paracostibite CoSbS: theory against experiment

Band gap
- calculated, r2SCAN+rVV10: 0.63 eV
- calculated, an optimally tuned hybrid with spin-orbit coupling: 0.76 eV
- calculated, r2SCAN meta-GGA: 0.64 eV
- calculated, GGA-PBEsol: 0.29 eV
- calculated, HSE06 hybrid DFT: 1.31 eV
- calculated, GW (G0W0@r2SCAN): 0.87 eV
- calculated, G0W0 with spin-orbit coupling: 0.88 eV
- expt.: 0.5 eV (pararammelsbergite type, thermal gap, from data above 600 K, resistivity vs temperature)
- expt.: 0.69 eV (undoped, from high-temperature resistivity, Arrhenius fit of resistivity)
- expt.: 0.62 eV (single crystal, 10 K, absorption edge in optical conductivity)

Volume
- calculated, r2SCAN+rVV10: 16.61 Å³/atom
- calculated, r2SCAN meta-GGA: 16.8 Å³/atom
- calculated, GGA-PBEsol: 16.24 Å³/atom
- calculated, PET-MAD-S 1.6 (machine-learned potential): 16.8 Å³/atom
- expt.: 16.90 Å³/atom (diffraction)

Debye temperature
- calculated, r2SCAN meta-GGA: 453 K
- expt.: 426 K (orthorhombic Pbca, single crystal, calorimetric, heat capacity)

Density
- calculated, r2SCAN+rVV10: 7.08 g/cm³
- calculated, GGA-PBEsol: 7.251 g/cm³
- calculated, r2SCAN meta-GGA: 7.01 g/cm³
- expt.: 6.97 g/cm³ (pararammelsbergite type, 298 K, ordered, X-ray density)
- expt.: 6.9 g/cm³ (paracostibite, natural mineral, measured density)
- expt.: 7.1 g/cm³ (paracostibite, X-ray density from cell)

Lattice thermal conductivity at 300 K
- calculated, Boltzmann equation in r2SCAN: 15.38 W/(m K)
- calculated, r2SCAN meta-GGA: 15 W/(m K)
- calculated, Boltzmann equation in the hybrid HSE06: 20.93 W/(m K)
- expt.: 7.86 W/(m K) (thermal conductivity, polycrystal, 98% dense, 300 K, laser flash with DSC heat capacity)